Simulation summary

antiperovskite Ca₃SbN, uniaxially strained by +2% along [110] by DFT (PBEsol) → strain energy per atom 3.307 meV/atom, tension-positive uniaxial stress 2.363 GPa
rutile-type CaBr2 [P42/mnm], -2% uniaxial strain along [110] by DFT (PBEsol) → mean atomic volume 32.4 Å^3/atom [expt.: unstrained CaBr2 (Pnnm): volume 32.74 Å³/atom (diffraction)]
MoAl3 [I4/mmm] by DFT (PBE) → lowest optical-branch frequency at the BZ center (negative for an imaginary mode) 192.1 cm-1
ordered CdTe₀.₂₅S₀.₇₅ [#215] by Stillinger-Weber (force field) (remark: without LO-TO splitting) → ω_max(Γ) 366 cm-1
HfNbSe4, sheet, +1% uniaxial strain in its plane, at right angles to a shortest lattice vector by WC → work function Φ 5.08 eV
Tl2ClI, sheet, +1.5% biaxial strain in its plane by DFT (PBE) → strain energy per atom 1.806 meV/atom, average in-plane stress (tensile positive) 0.342 N/m
CoIrGeSi [#31] by DFT (PBE) → density of states within about 0.2 eV of the Fermi energy 0.684 states/eV per atom
PtCuAl₂ [#123] by DFT (r2SCAN) (remark: without LO-TO splitting) → ω_max(Γ) 319 cm-1
Ti3Pt [Pm-3n] by PET-OMat-S (machine-learned potential) → formation enthalpy -0.66 eV/atom
ordered As₂Se₀.₅S₀.₅ [#7], at p = 1 GPa by rev-vdW-DF2 → mean atomic volume 21.4 Å^3/atom
face-centered cubic nickel by PW91 → net magnetization 0.62 Bohr magnetons per atom [expt.: saturation moment per atom 0.616 μB]
VMo₄Si₁₀ [#139], uniaxially strained by +1.6% along [001] by vdW-DF-cx → density of states within about 0.4 eV of the Fermi energy 0.203 states/eV per atom
PtAgCu₃ [#8] by DFT (PBE) → formation enthalpy -0.01 eV/atom
Eu3Pt7B2 [R-3m] by PBE+U → largest local magnetic moment (spin contribution) 6.740 μB
Nb₃Au [#223] by PET-OMat-S (machine-learned potential) → mean atomic volume 18.0 Å^3/atom [expt.: volume 17.73 Å³/atom (diffraction)]
GaBO3 [R-3c], on the lattice of ScBO3 by DFT (PBE) → computed electronic band gap 2.23 eV